Computed values

hexagonal LaBr3 (space group P63/m) by PET-OMat-S (machine-learned potential) → volume per atom 32.3 Å3/atom [observed: volume = 30.98 Å³/atom (diffraction)]